{"compound": "orthorhombic K2VS2O7", "space_group": "P21212", "method": "PBE+U", "magnetic moment [μB per atom]": 0.25}
{"compound": "tetragonal GeSiO4", "space_group": "I-4", "method": "r²SCAN", "electron effective mass [electron masses]": 0.55}
{"compound": "MnI2", "system": "atomically thin sheet", "method": "MS2", "calculated band gap [eV]": 1.94}
{"compound": "GeSb2SeTe3", "system": "atomically thin sheet", "method": "LDA", "calculated band gap [eV]": 0.65}
{"compound": "hexagonal ScAgO3", "space_group": "P63cm", "system": "at 2 GPa", "method": "LDA", "volume [Å³ per atom]": 11.8}
{"compound": "α-Sn", "space_group": "Fd-3m", "method": "PBEsol", "shear modulus (Hill average) [GPa]": 21.03, "Young's modulus (Hill average) [GPa]": 53.80, "elastic constant C11 [GPa]": 60.77, "elastic constant C12 [GPa]": 30.56, "elastic constant C44 [GPa]": 26.24, "Poisson's ratio (Hill average)": 0.279, "lab value": "C11 69 GPa (semiconducting form), C12 29.3 GPa (gray tin), C44 36.2 GPa (gray tin); Sn (I41/amd): Poisson's ratio 0.36; Sn (body-centred tetragonal, I41/amd): shear modulus 19 GPa; Sn (β, I41/amd): Young's modulus 49.9 GPa (293 K)"}
{"compound": "orthorhombic HfTiSi2", "space_group": "Pmc21", "system": "-3% uniaxial strain along [010]", "method": "PBE", "density of states within about 0.2 eV of the Fermi level [states/eV per atom]": 0.255}
{"compound": "hexagonal Lu2Sc2Ge3", "space_group": "P-6m2", "system": "at 6 GPa", "method": "PBEsol", "lattice constant a [Å]": 4.414, "lattice constant c [Å]": 9.586, "density [g/cm³]": 6.752, "mean distance to the nearest neighbour [Å]": 2.613, "mean distance from the Ge site to its first shell of neighbours [Å]": 2.699}
{"compound": "Sb4S3Te3", "system": "atomically thin sheet, +0.5% biaxial strain in its plane", "method": "LAK", "calculated band gap [eV]": 1.11}
{"compound": "orthorhombic CuAlNBr", "space_group": "I212121", "system": "+1.6% biaxial strain in the (001) plane", "method": "PET-MAD-S 1.6 (machine-learned potential)", "energy relative to the unstrained cell [meV/atom]": 5.134, "mean in-plane stress, positive in tension [GPa]": 3.074}
{"compound": "In2AlAs3", "space_group": "P3m1", "method": "PBE+D3(BJ)", "calculated band gap [eV]": 0.20}
{"compound": "double perovskite Ba2FeWO6", "space_group": "Fm-3m", "system": "+2% biaxial strain in the (001) plane, other dimensions held", "method": "PBEsol", "density of states within about 0.2 eV of the Fermi level [states/eV per atom]": 0.268, "spin polarisation near the Fermi level [%]": -100, "largest spin moment on one atom [μB]": 3.653, "energy relative to the unstrained cell [meV/atom]": 9.491, "mean in-plane stress, positive in tension [GPa]": 5.725, "lab value": "unstrained Ba2FeWO6 (I4/m): ordered moment 3.49 μB (for Fe, 10 K, neutron powder diffraction)"}